Simulation summary

orthorhombic ScGe2TaO6 (Pmm2) / SevenNet-0 (machine-learned potential) (remark: without LO-TO splitting) / highest-frequency Γ mode without LO–TO splitting 823 1/cm
orthorhombic Ta2O5 (Pmmn), -1.5% uniaxial deformation along [010] / HSE06@PBE / theoretical smallest valence-to-conduction band gap at the same k-point 4.771 eV [lab value: unstrained Ta2O5 (Amm2): band gap 4.0 eV (powder, diffuse reflectance)]
LiBiHf2O6 (C2/m) / PW91 (remark: doubtful: it includes the strain energy of another functional's geometry) / formation energy per atom -2.56 eV atom⁻¹
monoclinic NbTaC (Pm) / r2SCAN / density of states within about 0.4 eV of the Fermi energy 0.310 states/eV per atom
tetragonal Hf2CaSrO6 (P4/mmm), constrained to the SrCaTi2O6 lattice / PBEsol / average nearest-neighbor distance 2.094 Å / mean Hf-site bond distance (CN = 6) 1.935 Å
trigonal Nb3Ta2TiN6 (P3m1), under biaxial strain of -0.8% in the (0001) plane / r2SCAN / density of states within about 0.4 eV of the Fermi energy 0.277 states/eV per atom / strain energy 3.494 meV per atom / average in-plane stress (σ_xx + σ_yy)/2 (tensile > 0) -6.330 GPa
B12PbSn (P4/mmm), at 3 GPa / MACE-MPA-0 (machine-learned potential) / V/N 10.2 Å^3/atom
hexagonal WTiGe (P-62m) / PBEsol / density 10.91 g cm⁻³ / average nearest-neighbor distance 2.585 Å / cell parameter a 7.000 Å / c-axis length 3.274 Å / mean W-site bond distance (CN = 12) 2.843 Å
L21 SnFeRu2 / LDA (VWN) / magnetization M 0.98 Bohr magnetons per atom [lab value: saturation moment per atom 0.825 μB (Heusler, 77 K, in a field of 7 kOe)]
monoclinic ordered Sn0.25Si0.75O2 (P2/m) / rigid-ion Morse (force field) / V/N 9.2 Å^3/atom
trigonal ordered Mg0.5Zn0.5O (P3m1) / MACE-MPA-0 (machine-learned potential) / formation energy per atom -2.17 eV atom⁻¹
trigonal ordered Si0.5Ge0.5 (P-3m1), under biaxial strain of -2.4% in the (0001) plane / PBEsol / V/N 20.6 Å^3/atom